{"formula": "Al2H3O9P3", "sg": "P6_3/m", "xc": "PBE+D3", "remark": "doubtful: it includes the strain energy of another functional's geometry", "E_form [eV/atom]": -2.06}
{"formula": "Ge3Hf3N8", "sg": "R3", "xc": "PBE", "remark": "doubtful", "E_form [eV/atom]": -0.66}
{"formula": "O6Sr2TiZr", "sg": "Fm-3m", "xc": "WC", "E_form [eV/atom]": -3.28}
{"formula": "LiFe6SiGe3", "sg": "R3m", "xc": "PW91", "remark": "doubtful: it includes the strain energy of another functional's geometry", "E_form [eV/atom]": -0.21}
{"formula": "ordered ZrSi0.5Ge0.5", "sg": "Pmn2_1", "xc": "PBE", "remark": "doubtful: it includes the strain energy of another functional's geometry", "E_form [eV/atom]": -0.86}
{"formula": "monoclinic HfO2", "sg": "P21/c", "xc": "PBE", "E_form [eV/atom]": -3.55, "experiment": "formation enthalpy -1145 kJ/mol, or -3.955 eV/atom (298 K, Barin thermochemical tables)"}
{"formula": "GaAlSbAs", "sg": "I212121", "xc": "optB88-vdW", "E_form [eV/atom]": -0.31}
{"formula": "vacancy-ordered double perovskite Cs2SnCl6", "sg": "Fm-3m", "xc": "PET-OMAD-S (machine-learned potential)", "E_form [eV/atom]": -1.59}
{"formula": "Pb6S3SeTe2", "sg": "P2/m", "xc": "PBE", "E_form [eV/atom]": -0.47}
{"formula": "PbFBr", "sg": "P4/nmm", "xc": "rev-vdW-DF2", "remark": "doubtful: it includes the strain energy of another functional's geometry", "E_form [eV/atom]": -1.87}
{"formula": "ordered Ta0.5Nb1.5O5", "sg": "P1", "xc": "r2SCAN", "remark": "doubtful: it includes the strain energy of another functional's geometry", "E_form [eV/atom]": -2.94}
{"formula": "Ag2Cl4LiNa", "sg": "Pmm2", "xc": "PET-MAD-S 1.6 (machine-learned potential)", "E_form [eV/atom]": -1.36}
{"formula": "PtSi2Zr", "sg": "Pmn2_1", "xc": "LDA", "E_form [eV/atom]": -0.79}
{"formula": "TiVO4", "sg": "Pc", "xc": "PBEsol", "E_form [eV/atom]": -2.75}
{"formula": "B2 ClK", "xc": "r2SCAN", "E_form [eV/atom]": -2.17, "experiment": "ClK (sylvite, Fm-3m): formation enthalpy -435.9 kJ/mol (298 K)"}
{"formula": "TiMoN2", "sg": "P-3m1", "xc": "BLYP", "remark": "doubtful: it includes the strain energy of another functional's geometry", "E_form [eV/atom]": -0.86}